Hf3ZrO8 (No. 111); PBEsol; εs: 60.8
AgAsO2(001) (No. 5), thickness t = 18.9 Å; PBEsol; mean NN distance: 1.898 Å; separation of the film's two opposite outermost atomic planes: 16.51 Å; shortest nearest-neighbor distance: 1.716 Å
Pt (No. 166), neutral platinum self-interstitial (Pt(i)), +2.4% biaxial strain in the (111) plane, 27-atom supercell; LDA; near-Fermi-level density of states (DOS, window half-width ≈ 0.4 eV): 1.346 states/eV per atom
WGeSi(110) (No. 107), thickness t = 6.9 Å; PBE (remark: doubtful: it includes the strain energy of another functional's geometry); E_surf: 1.97 J/m^2
beta-Li3PO4 (No. 31), tin-on-phosphorus substitution (SnP), 1 out of 4; revPBE; total spin moment per cell: 1 Bohr magnetons; max. atomic spin moment ms: 0.093 Bohr magnetons
MgZnSSe(11-20) (No. 156), thickness t = 6.1 Å; HSE06@PBE; computed energy gap: 3.62 eV
rock-salt ZrN (Fm-3m), (001) surface, 13.8 Å film; PBE; E_surf: 1.37 J/m^2
Hf2TiC3(010) (No. 65), thickness t = 20.3 Å; r²SCAN+rVV10; work function: 4.37 eV
tetragonal SiS2(110) (No. 122), thickness t = 11.4 Å; PBE; computed Eg^dir: 2.492 eV
K4MgNi3F12 (No. 229); PBEsol (remark: not the ground state); computed energy gap: 0.43 eV
fluorite-type PtGa2; PBEsol; formation energy per atom: -0.60 eV/atom
In3P2Sb (Imm2), (010) surface, 19.3 Å film; PBE; conduction band minimum below the vacuum level: 4.25 eV
PtAu, (110) film, about 12 Å thick ({100} on the underlying cubic axes), with Hg for the outermost Au; PBE; mean NN distance: 2.822 Å; vertical distance between the top and bottom atoms: 10.74 Å; first-neighbor distance from a substitutional site to the film's host atoms: 2.929 Å
MnFe2NiB2 (No. 42), copper-on-manganese substitution (CuMn), 1 out of 6; r²SCAN; near-Fermi-level density of states (DOS, window half-width ≈ 0.4 eV): 0.509 states/eV per atom; spin polarisation of the electronic states near the Fermi level: -15.93 %; total spin moment per cell: 40.63 Bohr magnetons; max. atomic spin moment ms: 2.636 Bohr magnetons
TaNbW12 (Cmmm); PBE; formation energy per atom: -0.03 eV/atom
D019 WCo3 (P63/mmc), V substituting for W, 1 in 6; PBE; total spin moment per cell: 6.212 Bohr magnetons; max. atomic spin moment ms: 0.467 Bohr magnetons
SiC(100) (No. 12), thickness t = 19.9 Å; r²SCAN; VBM depth below vacuum: 4.20 eV [observed: SiC (cubic, F-43m): ionisation energy 7 eV (photoemission threshold)]
alpha-GeSe (No. 62), 2D form, 3-layer slab; PBE0@PBE; computed energy gap: 2.02 eV [observed: GeSe (Pnma): band gap 1.26 eV (nanostructure, 4 layers, diffuse reflectance)]
MgSiN2 (R-3m), (11-20) surface, 7.1 Å film; PBEsol; VBM depth below vacuum: 4.16 eV
beta-Si3N4 (P63/m), (0001) surface, 4.4 Å film; PET-OMAD-S (machine-learned potential); E_surf: 2.96 J/m^2 [observed: Si3N4 (phase not stated): mean surface energy 1.8 J/m² (clean powder surface)]
B1 InN; r²SCAN; mean atomic volume: 12.7 Å³ per atom [observed: InN (P63mc): volume 15.39 Å³/atom (diffraction)]
FeCoSi4 (No. 166), aluminum-on-iron substitution (AlFe), 1 out of 4; LDA; near-Fermi-level density of states (DOS, window half-width ≈ 0.4 eV): 0.445 states/eV per atom
MnP-type CoAs(001), thickness t = 11.7 Å; PBE; work function: 4.83 eV
SnSi5C6 (P3m1), neutral Sn vacancy, 48-atom cell; LDA (remark: doubtful: the moment doesn't fit the electron count, so bands are partly filled on this k-mesh); total spin moment per cell: 1.123 Bohr magnetons; max. atomic spin moment ms: 0.212 Bohr magnetons
HfTaSe4 (P-3m1), P substituting for Se (next to 3 Hf), 1 in 16; r²SCAN+D3(BJ); a-axis lattice constant: 3.604 Å; c-axis length: 12.33 Å; average distance from the dopant site to its 3 nearest neighbors: 2.514 Å; change in average atomic volume: -1.684 %
Ga2S3(11-20) (No. 167), thickness t = 6.2 Å; PBE; mean NN distance: 2.314 Å; separation of the film's two opposite outermost atomic planes: 5.290 Å; shortest nearest-neighbor distance: 2.286 Å
Heusler Co2FeSi, germanium-on-silicon substitution (GeSi), 12.5% Ge substitution; PBE; a-axis lattice constant: 5.641 Å; average distance from the dopant site to its 8 nearest neighbors: 2.473 Å; change in average atomic volume: 0.790 %
LaLuY2N3F3 (No. 6); PBE; me*: 0.85 m0
ZrPtSi(110) (No. 216), thickness t = 6.4 Å; LDA (remark: doubtful: it includes the strain energy of another functional's geometry); E_surf: 2.42 J/m^2
MgCdO2(110) (No. 123), thickness t = 4.6 Å; PW91 (remark: doubtful: it includes the strain energy of another functional's geometry); E_surf: 0.53 J/m^2
In2Ga6Te2SbSe5 (No. 6), near configuration; PET-OMat-S+D3(BJ) (machine-learned potential); defect–defect interaction energy (negative if attractive): 0.152 eV
YSc4AlInN7 (No. 8); PBE; direction-averaged hole mass mh (harmonic mean): 0.460 m0